Simulation summary

formula; symmetry; method; volume [Å3/atom]; observed
B2 CdTm; -; r2SCAN+D4; 24; volume 24.21 Å³/atom (diffraction)
O₇Ti₄; P-1; SCAN; 10; volume 10.57 Å³/atom (diffraction)
wurtzite-stannite CdCu₂S₄Si; -; BLYP; 21; volume 19.24 Å³/atom (diffraction)
IrSnZr; P-62c; revPBE+D3; 19; IrSnZr (P-62m): volume 18.88 Å³/atom (diffraction)
P-phase NaNbO₃; -; SCAN; 12; volume 11.92 Å³/atom (diffraction)
orthorhombic BaBr2; Pnma; PBE0; 35; volume 33.90 Å³/atom (diffraction)
AsBrHg₃S₄; P6₃mc; BEEF-vdW; 29; -
rock-salt BrRb; Fm-3m; LDA; 37; volume 40.65 Å³/atom (diffraction)
zero-dimensional perovskite Cs4PbBr6; R-3c; r²SCAN; 44; volume 42.74 Å³/atom (293 K, diffraction)
Ce₇Ni₃; P6₃mc; revPBE; 24; -
delta-H₂Ti; Fm-3m; GGA-PBE; 7; volume 7.42 Å³/atom (diffraction)
Cl₃CsIn; I4/m; vdW-DF2; 35; -
Cd₃Cs₂Te₄; Ibam; r2SCAN+D4; 39; volume 37.08 Å³/atom (diffraction)
BO₂Rb; R-3c; GGA-PBEsol; 16; volume 16.12 Å³/atom (293 K, diffraction)
Bi₁₂O₂₀Ti; I23; RPBE; 18; volume 16.09 Å³/atom (293 K, diffraction)
hauerite (MnS₂); Pa-3; r2SCAN+D4; 18; volume 18.76 Å³/atom (diffraction)
sperrylite (As₂Pt); -; rVV10; 19; volume 17.70 Å³/atom (diffraction)
RhSb₃; Im-3; rev-vdW-DF2; 25; volume 24.59 Å³/atom (diffraction)
Al; Fm-3m; MS2; 16; volume 16.41 Å³/atom (diffraction)
Ni₁₂P₇Yb₂; P-6; GGA-PBE; 12; volume 12.36 Å³/atom (diffraction)
olivine Cd₂GeO₄; -; r²SCAN; 14; volume 13.54 Å³/atom (diffraction)
CeNi2Al3; P6/mmm; AM05; 16; -
CdCsSe₃Tb; Cmcm; LDA; 29; volume 31.23 Å³/atom (153 K, diffraction)
InLi; Fd-3m; B3LYP; 21; volume 19.53 Å³/atom (diffraction)
Rh2TiSn; I4/mmm; r2SCAN+D3; 15; -
Yb; Fm-3m; RPBE; 39; Yb (P63/mmc): volume 41.63 Å³/atom (diffraction)
AlCCr₂ MAX phase; P6₃/mmc; r²SCAN; 11; -
CsIO₃; R3m; BLYP; 24; volume 20.37 Å³/atom (296 K, diffraction)
Tl2Cd2(SO4)3; P213; HSE; 15; volume 14.69 Å³/atom (diffraction)
CsCl-type AlFe; -; BLYP; 12; volume 12.32 Å³/atom (diffraction)
tetragonal KN3; I4/mcm; PBE0; 17; volume 16.62 Å³/atom (diffraction)
InMnNi₂; Fm-3m; RPBE; 14; volume 14.01 Å³/atom (diffraction)